Calculated properties

Within PBEsol, cubic Ge1 O3 Zr1 (Pm-3m, #221) is found to have a bulk modulus of 171 GPa.
Within r2SCAN, orthorhombic H1 In1 O2 (Pmn21, #31) is found to have a volume of 10.0 Å³/atom. In experiments on it, the volume is 9.80 Å³/atom (diffraction).
orthorhombic Al2 Co3 Ni1 (Amm2, #38) was studied in SevenNet-l3i5 (machine-learned potential), where its lowest optical phonon at the zone centre (negative if imaginary) equals -25.12 cm⁻¹.
Within LDA (VWN), trigonal ordered Mg0.5Zn0.5Se (P3m1, #156) is found to have a mean electron mass of 0.11 m_e.
cubic perovskite RbMgF3 was studied in PBE, where its density equals 3.933 g/cm³, its mean distance to the nearest neighbour equals 2.236 Å, its lattice constant a equals 4.129 Å and its mean distance from the Rb site to its 12 nearest neighbours equals 2.920 Å.
Ag2PbTiO4 (P-3m1) (at 4 GPa) was studied in HSE03, where its calculated band gap equals 0.00 eV.
tetragonal Al8 Co3 Ni4 Rh1 (P4/mmm, #123) (+1.5% shear strain between [110] and [001]) was studied in PET-OMat-S (machine-learned potential), where its energy relative to the unstrained cell equals 1.059 meV/atom and its shear stress equals 1.849 GPa.
BeHgS2 (R3m) was studied in MACE-MPA-0 (machine-learned potential), where its lowest optical phonon at the zone centre (negative if imaginary) equals 67.01 cm⁻¹.
RbFeS2O8 (P-3m1) was studied in r2SCAN, where its net moment equals 0.00 μB/atom.
HfSi5N8 (I-4) was studied in PBEsol, where its volume equals 10.5 Å³/atom.
tetragonal Co6 Fe1 Pt7 (P4/mmm, #123) (at 10 GPa) was studied in EAM (force field), where its volume equals 12.3 Å³/atom.
Within PBE, rhombohedral La5 O9 Y1 (R3, #146) (+1.2% biaxial strain in the (0001) plane) is found to have a mean electron mass of 1.31 m_e.
Within PBE+U, GdCrO3 (Pnma) is found to have a net moment of 0.00 μB/atom.
Within vdW-DF-cx, cubic Au1 Bi1 Pd2 (Fm-3m, #225) is found to have a density of states within about 0.2 eV of the Fermi level of 0.364 states/eV per atom and a mean Fermi velocity of 7.923 10⁵ m/s.
Within LAK, BaSrZr2O6 (Pmm2) (+0.75% biaxial strain in the (001) plane) is found to have a calculated smallest direct gap of 4.188 eV.
cubic BAs (F-43m, #216) was studied in r2SCAN+rVV10, where its calculated smallest direct gap equals 3.436 eV. As measured, it has a smallest direct gap of 4.12 eV (298 K, ellipsometry).
Within PBEsol, trigonal As2 B3 Ga1 N2 (P3m1, #156) is found to have a volume of 11.2 Å³/atom.
orthorhombic B1 Co1 (Pnma, #62) (-0.75% biaxial strain in the (001) plane) was studied in PBEsol, where its volume equals 7.5 Å³/atom. As measured, unstrained B1 Co1 (Pnma) has a volume of 7.86 Å³/atom (diffraction).
Within PBE, trigonal F6 Rb2 Sn1 (P-3, #147) is found to have a mean electron mass of 0.70 m_e.
trigonal S2 Ti1 (P-3m1, #164) (+1.5% biaxial strain in the (0001) plane) was studied in LDA, where its lowest optical phonon at the zone centre (negative if imaginary) equals 166.6 cm⁻¹.
cubic BaSnO3 (Pm-3m, #221) was studied in rigid-ion Morse (force field), where its shear modulus (Hill average) equals 92.21 GPa, its Young's modulus (Hill average) equals 230.6 GPa, its elastic constant C11 equals 267.1 GPa, its elastic constant C12 equals 97.48 GPa, its elastic constant C44 equals 97.47 GPa and its Poisson's ratio (Hill average) equals 0.251. In the lab, it shows a shear modulus of 99.9 GPa (ceramic, 298 K, 95% dense), a Young's modulus of 244 GPa (powder, ultrasonic pulse-echo) and a Poisson's ratio of 0.22 (cubic, ceramic).
Within PET-OMat-S (machine-learned potential), tetragonal Al7 Cu1 Ru8 (I4/mmm, #139) (+1.5% biaxial strain in the (001) plane, other dimensions held) is found to have an energy relative to the unstrained cell of 7.874 meV/atom and a mean in-plane stress, positive in tension of 6.033 GPa.
cubic Se (Pm-3m, #221) was studied in LDA (VWN) (remark: doubtful: it includes the strain energy of another functional's geometry), where its energy relative to the P3121 structure equals 70.15 meV/atom.
monoclinic ordered Ga0.25Al0.75P0.25As0.75 (Cm, #8) (-0.8% uniaxial strain along [010]) was studied in WC, where its hole mass (harmonic mean over directions) equals 0.221 m_e, its energy relative to the unstrained cell equals 0.517 meV/atom and its uniaxial stress, positive in tension equals -0.905 GPa.
trigonal Ba1 C1 O1 Si1 (P3m1, #156) was studied in LDA, where its volume equals 17.6 Å³/atom.
A free-standing 2D crystal of Cd1 I2 (+2% biaxial strain in its plane) was studied in r2SCAN, where its ionization energy equals 6.82 eV.
trigonal Al1 Ga2 In3 P6 (P3m1, #156) was studied in PBE, where its energy of formation equals -0.32 eV/atom.
Within mBJ, PbSi4C5 (R3m) is found to have a calculated band gap of 0.96 eV.
Within PET-MAD-S 1.6 (machine-learned potential), cubic diamond (C) is found to have a shear modulus (Hill average) of 487.7 GPa, a Young's modulus (Hill average) of 1050 GPa, an elastic constant C11 of 1001 GPa, an elastic constant C12 of 119.1 GPa, an elastic constant C44 of 521.5 GPa and a Poisson's ratio (Hill average) of 0.076. In the lab, it shows a shear modulus of 535 GPa (diamond, isotropic average), a Young's modulus of 1000 GPa (diamond, type IIa), a C11 of 1100 GPa (diamond, single crystal, accuracy about 10 per cent, diffuse X-ray scattering), a C12 of 125.2 GPa (cubic, 298 K), a C44 of 576 GPa (cubic, single crystal) and a Poisson's ratio of 0.07 (diamond, CVD).
monoclinic Ga1 N6 Sc5 (P2/m, #10) (on the lattice of Sc5InN6) was studied in RPBE, where its calculated smallest direct gap equals 0.464 eV.
Within LAK, In2PAs (R3m) (+3% uniaxial strain along [11-20]) is found to have a calculated smallest direct gap of 0.468 eV.
tetragonal Ag1 Hf2 Sb3 (P-4m2, #115) was studied in PBEsol, where its density of states within about 0.2 eV of the Fermi level equals 0.490 states/eV per atom, its shear modulus (Hill average) equals 44.43 GPa, its Young's modulus (Hill average) equals 116.7 GPa, its elastic constant C11 equals 147.2 GPa, its elastic constant C12 equals 97.19 GPa and its elastic constant C13 equals 68.93 GPa.